Computed values

Within BLYP, sulvanite Cu3VS4 (remark: without LO-TO splitting) is found to have a highest zone-center phonon frequency of 417 cm⁻¹.
Within revTPSS, diamond-cubic germanium (remark: without LO-TO splitting) is found to have a highest zone-center phonon frequency of 292 cm⁻¹. In the lab, it shows a highest zone-centre phonon of 301 cm⁻¹ (Raman spectroscopy).